Task: estimate the PBEsol result for chalcopyrite lithium gallium telluride.
Answer: elastic constant C13 25.87 GPa, elastic constant C33 41.50 GPa, elastic constant C44 18.40 GPa, Poisson's ratio (Hill average) 0.315, longitudinal speed of sound in a polycrystal 3.131 km/s and transverse speed of sound in a polycrystal 1.626 km/s

Task: estimate the PBEsol result for NiRuAl (P3m1).
Answer: elastic constant C13 117.8 GPa, elastic constant C33 440.5 GPa, elastic constant C44 82.17 GPa, Drude plasma energy (mean over directions) 3.413 eV, Drude plasma energy (in the basal plane) 3.332 eV and Drude plasma energy (along c) 3.572 eV

Q: What does PBEsol give for TiRhCoAl (P4mm)?
A: The elastic constant C13 is 152.5 GPa, the elastic constant C33 is 317.8 GPa, the elastic constant C44 is 89.29 GPa, the Drude plasma energy (mean over directions) is 3.289 eV, the Drude plasma energy (in the basal plane) is 3.724 eV and the Drude plasma energy (along c) is 2.169 eV.

Q: What does r2SCAN give for Nb2Mo (P-3m1)?
A: The elastic constant C13 is 178.5 GPa, the elastic constant C33 is 218.8 GPa, the elastic constant C44 is 74.29 GPa, the Drude plasma energy (mean over directions) is 8.153 eV, the Drude plasma energy (in the basal plane) is 8.130 eV and the Drude plasma energy (along c) is 8.198 eV.

Q: What does PBEsol give for TaNbN (P3m1)?
A: The elastic constant C13 is 201.5 GPa, the elastic constant C33 is 447.5 GPa, the elastic constant C44 is 121.1 GPa, the Drude plasma energy (mean over directions) is 5.969 eV, the Drude plasma energy (in the basal plane) is 5.758 eV and the Drude plasma energy (along c) is 6.370 eV.

Q: What does PBEsol give for NbVN2 (P-6m2)?
A: The elastic constant C13 is 152.3 GPa, the elastic constant C33 is 852.6 GPa, the elastic constant C44 is 243.6 GPa, the Poisson's ratio (Hill average) is 0.218, the longitudinal speed of sound in a polycrystal is 9.376 km/s and the transverse speed of sound in a polycrystal is 5.630 km/s.

Experimentally, SnS2 (P-3m1) has a C33 of 39 GPa (2H (also labelled 1T), trigonal berndtite, single crystal, 295 K, rho*v_L^2 from time-domain Brillouin scattering velocity).
Task: estimate the PBE+D3(BJ) result for berndtite (tin(IV) sulfide) (P-3m1).
Answer: elastic constant C13 14.42 GPa, elastic constant C33 31.12 GPa, elastic constant C44 11.53 GPa and Poisson's ratio (Hill average) 0.236

Q: What does PBEsol give for B3N2As (I-4m2)?
A: The elastic constant C13 is 134.4 GPa, the elastic constant C33 is 520.5 GPa, the elastic constant C44 is 250.2 GPa, the Poisson's ratio (Hill average) is 0.165, the Vickers hardness (empirical estimate) is 33.39 GPa and the longitudinal speed of sound in a polycrystal is 10.93 km/s.

Experimentally, Sc (P63/mmc) has a C13 of 29.4 GPa (α, close-packed hexagonal, single crystal, 300 K), a C33 of 107 GPa (hexagonal, single crystal, 298 K), a C44 of 27.7 GPa (α, hcp, 300 K), a Poisson's ratio of 0.279 (polycrystal, 295 K), a longitudinal speed of sound of 5.57 km/s (polycrystal, transducer transit time) and a transverse speed of sound of 3.07 km/s (polycrystal, transducer transit time).
Q: What does PBEsol give for hcp scandium?
A: The elastic constant C13 is 29.87 GPa, the elastic constant C33 is 106.0 GPa, the elastic constant C44 is 32.06 GPa, the Poisson's ratio (Hill average) is 0.251, the longitudinal speed of sound in a polycrystal is 5.713 km/s and the transverse speed of sound in a polycrystal is 3.293 km/s.

Task: estimate the r2SCAN result for Zr2CP (P-3m1).
Answer: elastic constant C13 105.2 GPa, elastic constant C33 304.6 GPa, elastic constant C44 60.11 GPa, Drude plasma energy (mean over directions) 3.533 eV, Drude plasma energy (in the basal plane) 3.618 eV and Drude plasma energy (along c) 3.359 eV

Q: What does PBEsol give for VWCP (R3m)?
A: The elastic constant C13 is 185.1 GPa, the elastic constant C33 is 399.2 GPa, the elastic constant C44 is 101.3 GPa, the Drude plasma energy (mean over directions) is 4.095 eV, the Drude plasma energy (in the basal plane) is 4.391 eV and the Drude plasma energy (along c) is 3.428 eV.

Q: What does PBEsol give for TiNbCAs (P4/mmm)?
A: The elastic constant C13 is 66.25 GPa, the elastic constant C33 is 427.4 GPa, the elastic constant C44 is 66.58 GPa, the Poisson's ratio (Hill average) is 0.264, the longitudinal speed of sound in a polycrystal is 7.053 km/s and the transverse speed of sound in a polycrystal is 3.994 km/s.

Q: What does PBEsol give for TaMoN (R3m)?
A: The elastic constant C13 is 248.1 GPa, the elastic constant C33 is 463.2 GPa, the elastic constant C44 is 72.17 GPa, the Drude plasma energy (mean over directions) is 4.872 eV, the Drude plasma energy (in the basal plane) is 4.845 eV and the Drude plasma energy (along c) is 4.927 eV.

Task: estimate the LDA result for AlB2-type TaB2 (P6/mmm).
Answer: elastic constant C13 218.2 GPa, elastic constant C33 510.1 GPa, elastic constant C44 244.6 GPa, Poisson's ratio (Hill average) 0.222, longitudinal speed of sound in a polycrystal 7.079 km/s and transverse speed of sound in a polycrystal 4.230 km/s

Q: What does r2SCAN give for TiW₂ (P-3m1)?
A: The elastic constant C13 is 180.5 GPa, the elastic constant C33 is 345.3 GPa, the elastic constant C44 is 99.49 GPa, the Drude plasma energy (mean over directions) is 5.814 eV, the Drude plasma energy (in the basal plane) is 5.876 eV and the Drude plasma energy (along c) is 5.690 eV.

Task: estimate the PBEsol result for ScInN₂ (P-4m2).
Answer: elastic constant C13 122.9 GPa, elastic constant C33 166.0 GPa, elastic constant C44 60.88 GPa, Poisson's ratio (Hill average) 0.359, longitudinal speed of sound in a polycrystal 6.156 km/s and transverse speed of sound in a polycrystal 2.888 km/s

Experiment gives Tl (P63/mmc) at ambient pressure a C13 of 29 GPa (single crystal, 300 K, ultrasonic pulse-echo), a Poisson's ratio of 0.45 (polycrystal, 295 K) and a transverse speed of sound of 480 m/s, or 0.48 km/s. Experiment gives Tl (hcp, P63/mmc) at ambient pressure a longitudinal speed of sound of 1630 m/s. Experiment gives Tl (hexagonal, P63/mmc) at ambient pressure a C44 of 7.2 GPa (single crystal, 298 K). Experiment gives Tl (α-Tl, hcp, P63/mmc) at ambient pressure a C33 of 54.9 GPa.
Task: estimate the PBEsol result for Tl (P63/mmc) (at 0.5 GPa).
Answer: elastic constant C13 32.84 GPa, elastic constant C33 66.08 GPa, elastic constant C44 10.19 GPa, Poisson's ratio (Hill average) 0.421, longitudinal speed of sound in a polycrystal 2.002 km/s and transverse speed of sound in a polycrystal 0.739 km/s

Task: estimate the r2SCAN result for L10 TiGa (P4/mmm).
Answer: elastic constant C13 91.16 GPa, elastic constant C33 204.8 GPa, elastic constant C44 116.7 GPa, Drude plasma energy (mean over directions) 5.073 eV, Drude plasma energy (in the basal plane) 5.354 eV and Drude plasma energy (along c) 4.458 eV

Task: estimate the r2SCAN result for RuIrPtCu (P3m1).
Answer: elastic constant C13 170.9 GPa, elastic constant C33 394.6 GPa, elastic constant C44 60.26 GPa, Drude plasma energy (mean over directions) 6.322 eV, Drude plasma energy (in the basal plane) 7.052 eV and Drude plasma energy (along c) 4.524 eV

Q: What does r2SCAN give for AgNiSn₂ (P-3m1)?
A: The elastic constant C13 is 64.06 GPa, the elastic constant C33 is 135.5 GPa, the elastic constant C44 is 48.33 GPa, the Drude plasma energy (mean over directions) is 6.453 eV, the Drude plasma energy (in the basal plane) is 7.143 eV and the Drude plasma energy (along c) is 4.783 eV.

In the lab, Ga2O3 (β, C2/m) shows a Poisson's ratio of 0.295 (Voigt average from measured single-crystal stiffnesses).
Task: estimate the PBEsol result for alpha-gallium(III) oxide (R-3c).
Answer: elastic constant C13 130.2 GPa, elastic constant C33 341.2 GPa, elastic constant C44 80.21 GPa, Poisson's ratio (Hill average) 0.311, longitudinal speed of sound in a polycrystal 7.349 km/s and transverse speed of sound in a polycrystal 3.853 km/s

Q: What does PBEsol give for Mo₂RuCu (P4mm)?
A: The elastic constant C13 is 200.2 GPa, the elastic constant C33 is 421.8 GPa, the elastic constant C44 is 47.60 GPa, the Drude plasma energy (mean over directions) is 4.045 eV, the Drude plasma energy (in the basal plane) is 4.012 eV and the Drude plasma energy (along c) is 4.112 eV.

Task: estimate the r2SCAN result for AgAl₃ (I4/mmm).
Answer: elastic constant C13 52.20 GPa, elastic constant C33 176.1 GPa, elastic constant C44 18.75 GPa, Drude plasma energy (mean over directions) 10.31 eV, Drude plasma energy (in the basal plane) 10.52 eV and Drude plasma energy (along c) 9.894 eV

Q: What does PBEsol give for GaB2N2P (I-4m2)?
A: The elastic constant C13 is 135.2 GPa, the elastic constant C33 is 415.0 GPa, the elastic constant C44 is 195.9 GPa, the Poisson's ratio (Hill average) is 0.194, the Vickers hardness (empirical estimate) is 24.74 GPa and the longitudinal speed of sound in a polycrystal is 9.956 km/s.